Simulation summary

crystal	space group	experiment	functional	remark	result
cubic BaO₆SrWZn	#216	-	r2SCAN+rVV10	-	electron effective mass for density of states calculations 4.00 m₀; DOS effective mass md* for holes 10.01 m₀; smallest splitting between the lowest and next conduction bands near the conduction band minimum 0.59 eV; electron effective mass in the lightest direction 1.68 m₀; maximum directional electron effective mass 1.68 m₀; splitting between the spin-up and spin-down conduction band minima 0.00 eV
chalcopyrite As₂GeZn(101) surface	#122	-	r²SCAN	-	surface energy per unit area 0.75 J/m^2
rhombohedral Pb₃Te₄(112̄3) surface	#166	-	r2SCAN+rVV10	-	surface energy per unit area 0.29 J/m^2
Ni5Cu6	C2/m	-	r²SCAN	the magnetic order is undecided	largest atom-resolved magnetic moment 0.48 μB; saturation magnetisation μ_0M_s 0.18 T; absolute spin polarisation at the Fermi level 58 %; energetic preference for ferromagnetism over the lowest-lying alternative ordering 1 meV per magnetic atom
beta-InSe	-	band gap 1.34 eV (as the energy of the lowest free exciton, at 17 K, by optical absorption, on a single crystal), band gap 1.27 eV (300 K, optical absorption)	HSE06	-	calculated direct band gap 1.20 eV; calculated Eg (with SOC) 1.17 eV
orthorhombic Gd₃Pd₄Si₄(112) surface	#71	-	r2SCAN+rVV10	-	surface energy per unit area 1.63 J/m^2
zinc-blende BeS	-	band gap 5.5 eV	HSE06	-	calculated band gap 4.08 eV
orthorhombic Ir₂Mo(010) surface	#62	-	r²SCAN	on (010), O next to Mo, H to Ir and Mo	kinetic barrier to dissociation of surface-bound H₂O with the r2SCAN meta-GGA 0.58 eV; r2SCAN saddle-point energy for H₂O dissociation -0.33 eV
inverse perovskite NPr₃Sn(210) surface	-	-	r²SCAN	-	work function φ 2.78 eV
hexagonal Gd₅Pb₃	#193	-	r2SCAN+rVV10	-	average vacancy-set energy 1.91 eV
cubic Ga₃S₃Te	#217	-	r²SCAN	-	magnetic moment 0.00 μB/atom
tetragonal RhTa	#123	-	r²SCAN	-	formation energy per atom -0.50 eV per atom